Computed values

Crystal & Symmetry & System & experiment & Functional & Remark & Result \\
\hline
Ce3ZnN & P4/mmm & on the lattice of La3ZnN & - & SevenNet-0 (machine-learned potential) & - & compression modulus 27 GPa \\
lanthanum bromide & R-3, #148 & - & LaBr3 (P63/m): volume 30.98 Å³/atom (diffraction) & MACE-MPA-0+D3(BJ) (machine-learned potential) & - & volume 39.4 Å^3/atom \\
Pb6CdSTe6 & R3m, #160 & +1% biaxial strain parallel to (0001) & - & GGA-PBEsol & - & volume 31.5 Å^3/atom \\
Mg2Be3S4Se & Imm2, #44 & - & - & GGA-PBEsol & - & volume 17.8 Å^3/atom \\
W2Ru3Ni & Cm, #8 & -2.4% biaxial strain parallel to (100) & - & r²SCAN+SOC & - & DOS within ~0.2 eV of EF 0.951 states/eV per atom \\
TiMo2S8 & P-3m1, #164 & same cell size and shape as ZrMo2S8 & - & rev-vdW-DF2 & doubtful: the gap is so narrow that the bands may be inverted & hole conductivity effective mass (directional harmonic mean) 0.792 m₀ \\
Ba2SnO2Se2 & P2_1/m, #11 & - & - & r²SCAN & - & median photon energy of the optical transitions 6.209 eV \\
carbon dioxide & P4_2/mnm, #136 & - & CO2 (alpha-CO2 (cubic), Pa-3): highest zone-centre phonon 2344 cm⁻¹ (film, 65 K, infrared transmission spectroscopy) & rev-vdW-DF2 & without LO-TO splitting & highest phonon wavenumber at q = 0 (without LO–TO splitting) 2332 cm-1 \\
CoPdNi2Si4 & Pm & +1.5% biaxial strain in the (001) plane & - & GFN1-xTB (tight binding) & - & E_strained − E_unstrained 2.983 meV atom⁻¹; mean in-plane normal stress in the tension-positive convention 2.412 GPa \\
C4H12Ag2N4O8Pt & P21/c & at 2 GPa & C4H12Ag2N4O8Pt (P21/c) at ambient pressure: volume 10.39 Å³/atom (120 K, diffraction) & rVV10 & - & volume 9.5 Å^3/atom \\
half-Heusler titanium cobalt antimonide & - & - & - & DFT-LDA & - & formation energy from the elements -0.79 eV per atom \\
Nb4CrCuB4 & P4/m, #83 & - & - & MACE-MPA-0 (machine-learned potential) & - & formation energy from the elements -0.57 eV per atom \\
Ag3CuSe2 & R32, #155 & -1.5% biaxial strain parallel to (11-20) & - & r²SCAN+SOC & - & E_strained − E_unstrained 2.619 meV atom⁻¹; mean in-plane normal stress in the tension-positive convention -1.350 GPa \\
GeSi3C3Sn & P3m1, #156 & -1% uniaxial deformation along [0001] & - & r²SCAN & - & volume 14.0 Å^3/atom \\
Pt5Ge & C2/m, #12 & - & - & r²SCAN & - & DOS within ~0.2 eV of EF 0.632 states/eV per atom \\
Hf2ZrGeO8 & Cmmm, #65 & - & - & r²SCAN+rVV10 & doubtful: it includes the strain energy of another functional's geometry & formation energy from the elements -3.35 eV per atom \\
SrCaPd2Al4Si2 & C2 & +1.2% biaxial strain in the (100) plane & - & GGA-PBEsol & - & volume 18.9 Å^3/atom \\
molybdenum diphosphide & Cmc2_1, #36 & (001) in-plane biaxial strain of +1.6%, no out-of-plane cell relaxation & - & GGA-PBEsol & - & DOS within ~0.2 eV of EF 0.178 states/eV per atom; E_strained − E_unstrained 10.52 meV atom⁻¹; mean in-plane normal stress in the tension-positive convention 7.044 GPa \\
Mo4CoGaS8 & F-43m, #216 & - & - & MACE-MPA-0 (machine-learned potential) & without LO-TO splitting & highest phonon wavenumber at q = 0 (without LO–TO splitting) 505 cm-1 \\
bismuth(III) sulfide & R-3c, #167 & - & Bi2S3 (Pnma): longitudinal speed of sound 2.864 km/s, transverse speed of sound 1.6 km/s & GGA-PBEsol & - & C33 64.32 GPa; C44 16.93 GPa; polycrystalline Poisson's ratio ν (Hill average) 0.405; longitudinal wave velocity of the polycrystalline aggregate 3.321 km s⁻¹; transverse wave speed cT in a polycrystalline solid 1.326 km s⁻¹; elastic-constant Debye temperature TD 148.8 K \\
ordered Ga0.5Al0.5Sb & P3m1, #156 & - & - & GW (G0W0@r²SCAN) & - & theoretical electronic band gap 1.04 eV \\
NiMoCl6 & R-3, #148 & - & - & SOGGA & - & DOS within ~0.2 eV of EF 0.439 states/eV per atom; maximum local spin moment 1.204 μB \\
hcp krypton & P6_3/mmc, #194 & - & Kr (solid): band gap 11.6 eV (between occupied and unoccupied single-particle bands) & rev-vdW-DF2 & - & theoretical electronic band gap 7.01 eV \\
MoCoNi2 & P4/mmm, #123 & - & - & GGA-PBEsol & - & volume 11.4 Å^3/atom \\